DFT results

orthorhombic HfZrGe2O8 (No. 35) was studied in MACE-MPA-0+D3(BJ) (machine-learned potential), where its bulk modulus K equals 193 GPa. Within DFT-LDA, B1 LaS is found to have a mean atomic volume of 24.2 Å^3/atom. Experimentally, it has a volume of 25.08 Å³/atom (diffraction). Within r2SCAN+rVV10, orthorhombic ordered Ta0.5Nb0.5C (No. 25) is found to have a mean density of states in a window of roughly ±0.2 eV centred on E_F of 0.798 states/eV per atom and a Fermi velocity averaged over the Fermi surface of 3.532 10⁵ m/s. Ge5SiN8 (R-3m) (+1.5% biaxial strain in the (11-20) plane) was studied in HSE06@PBE, where its theoretical lowest direct band-gap energy E_dir equals 2.923 eV. trigonal In3GaSe3S (No. 156) was studied in DFT-LDA, where its mean atomic volume equals 26.2 Å^3/atom. tetragonal Na2SrV4O12 (No. 125) (-3% uniaxial strain along [110]) was studied in MACE-MPA-0 (machine-learned potential), where its mean atomic volume equals 15.5 Å^3/atom. As measured, unstrained Na2SrV4O12 (P4/nbm) has a volume of 14.77 Å³/atom (diffraction). Within PBE+D3, tetragonal KLaAu4O8 (No. 82) is found to have a theoretical lowest direct band-gap energy E_dir of 1.622 eV. tetragonal LaNi2P2 (No. 139) (+2% uniaxial strain along [110], other dimensions held) was studied in SCAN (remark: doubtful: it relaxed to a cell whose proportions differ from the given one's by over 8%), where its theoretical E_gap equals 0.00 eV. When unstrained LaNi2P2 (I4/mmm) is measured, the band gap is 0 eV (a metal, no gap). 4H-Au was studied in DFT (PBEsol), where its mean density of states in a window of roughly ±0.2 eV centred on E_F equals 0.296 states/eV per atom. Within DFT-LDA, monoclinic AlNbAs2I2 (No. 10) is found to have a theoretical E_gap of 0.00 eV. Within DFT (PBEsol), tetragonal Hf2Nb2TiC5 (No. 107) (at 6 GPa) is found to have a mean atomic volume of 11.1 Å^3/atom. tetragonal BaSrRu2O6 (No. 123) (-1.5% biaxial strain in the (001) plane) was studied in DFT (PBE), where its theoretical E_gap equals 0.00 eV. MoSi2-type Au2Al (No. 139) was studied in PBE+D3(BJ)-ATM, where its wavenumber of the lowest-lying optical phonon at the Brillouin zone centre (negative if imaginary) equals 89.68 1/cm. hexagonal BN (No. 187) was studied in r2SCAN+rVV10 (remark: without LO-TO splitting), where its highest-frequency Γ mode without LO–TO splitting equals 1367 1/cm. When BN (hexagonal, P63/mmc) is measured, the highest zone-centre phonon is 1370 cm⁻¹ (Lorentz oscillator parameters from literature infrared data). monoclinic ordered Zr0.5Ti0.5Se2 (No. 10) (-1.5% biaxial strain in the (100) plane) was studied in PBE+D3(BJ), where its mean atomic volume equals 21.9 Å^3/atom. Experiment gives unstrained Zr0.5Ti0.5Se2 (P2/m) a volume of 23.13 Å³/atom (diffraction). rhombohedral Ba2NI (No. 166) was studied in DFT (PBE), where its wavenumber of the lowest-lying optical phonon at the Brillouin zone centre (negative if imaginary) equals 45.82 1/cm.